Simulation summary

r2SCAN+rVV10 predicts that LiVMo$_{3}$O$_{12}$ (P1, #1) has an atomic volume of 11.7 Å3/atom. DFT (PBEsol) predicts that Pd2PtH2 (Pbam) has an atomic volume of 10.2 Å3/atom. In experiments on NbC (Fm-3m), the volume is 11.16 Å³/atom (diffraction). r2SCAN meta-GGA gives cubic NbC an atomic volume of 11.2 Å3/atom. r2SCAN+rVV10 gives K$_{4}$H$_{2}$Cl (R$\bar{3}$m, #166) an atomic volume of 30.9 Å3/atom. r2SCAN meta-GGA gives CaPb$_{2}$F$_{6}$ (I4/mmm, #139) an atomic volume of 16.0 Å3/atom. vdW-DF3-opt2 predicts that LiW2N4H3 (P3m1) has an atomic volume of 8.6 Å3/atom. As measured, Sr(SCN)2 (C2/c) has a volume of 19.12 Å³/atom (diffraction). r2SCAN meta-GGA predicts that Sr(SCN)2 (C2/m) has an atomic volume of 20.1 Å3/atom. r2SCAN meta-GGA predicts that Ag$_{2}$GeWO$_{6}$ (R$\bar{3}$, #148) has an atomic volume of 10.9 Å3/atom. r2SCAN meta-GGA predicts that HfCuGeAs (P4/nmm, #129) has an atomic volume of 16.4 Å3/atom. vdW-DF3-opt2 gives SbPO$_{4}$ (P2$_{1}$/m, #11) an atomic volume of 13.5 Å3/atom. r2SCAN meta-GGA gives CsGeH$_{3}$ (R3m, #160) an atomic volume of 20.1 Å3/atom. r2SCAN meta-GGA gives MgCuAu2 (Fm-3m) an atomic volume of 15.8 Å3/atom. In the lab, YNbO4 (C2/c) shows a volume of 12.22 Å³/atom (diffraction). r2SCAN meta-GGA gives YNbO4 (P2/c) an atomic volume of 12.2 Å3/atom. r2SCAN meta-GGA predicts that ordered K$_{0.5}$Na$_{0.5}$NbO$_{3}$ (R3, #146) has an atomic volume of 12.7 Å3/atom. DFT (PBEsol) predicts that LiCaF3 (Pm-3m) has an atomic volume of 10.1 Å3/atom. optB86b-vdW predicts that PbGe$_{3}$Se$_{4}$ (Pm, #6) has an atomic volume of 24.6 Å3/atom. r2SCAN meta-GGA gives PbBiO$_{2}$Br (Amm2, #38) an atomic volume of 22.9 Å3/atom. r2SCAN meta-GGA gives Rb$_{2}$VO$_{3}$F (Cm, #8) an atomic volume of 16.8 Å3/atom. r2SCAN+rVV10 predicts that Rb$_{2}$PtP$_{2}$ (Cmcm, #63) has an atomic volume of 28.1 Å3/atom. r2SCAN+rVV10 gives K$_{3}$NbTe$_{3}$Se (Pnma, #62) an atomic volume of 36.7 Å3/atom. r2SCAN meta-GGA gives Li3PO2S2 (Pca21) an atomic volume of 13.9 Å3/atom. r2SCAN+rVV10 gives Hg$_{5}$O (R$\bar{3}$m, #166) (spin-unpolarized) an atomic volume of 21.2 Å3/atom. optB86b-vdW gives Hg$_{3}$(BF$_{4}$)F (I$\bar{4}$, #82) an atomic volume of 26.8 Å3/atom. r2SCAN meta-GGA gives Sr$_{7}$H$_{12}$Br$_{2}$ (P$\bar{6}$, #174) an atomic volume of 16.7 Å3/atom. r2SCAN+rVV10 predicts that ZrBr$_{2}$ (C2/m, #12) has an atomic volume of 25.9 Å3/atom. r2SCAN meta-GGA gives RbTh$_{2}$(PO$_{4}$)$_{3}$ (R$\bar{3}$c, #167) an atomic volume of 17.9 Å3/atom. r2SCAN meta-GGA gives Hf$_{6}$Be$_{16}$B$_{7}$ (Fm$\bar{3}$m, #225) an atomic volume of 9.7 Å3/atom. r2SCAN+rVV10 predicts that CoSb2O3Br2 (P-1) has an atomic volume of 20.2 Å3/atom. Experiment gives LiSiBO4 (I-4) a volume of 9.29 Å³/atom (diffraction). r2SCAN+rVV10 predicts that LiSiBO$_{4}$ (I$\bar{4}$, #82) has an atomic volume of 9.3 Å3/atom. r2SCAN meta-GGA gives Lu$_{2}$PtZn (Fm$\bar{3}$m, #225) an atomic volume of 20.1 Å3/atom. r2SCAN+rVV10 predicts that LaNiGe (P2$_{1}$3, #198) has an atomic volume of 20.8 Å3/atom. r2SCAN+rVV10 gives RbBaInI$_{4}$ (Cc, #9) an atomic volume of 41.6 Å3/atom.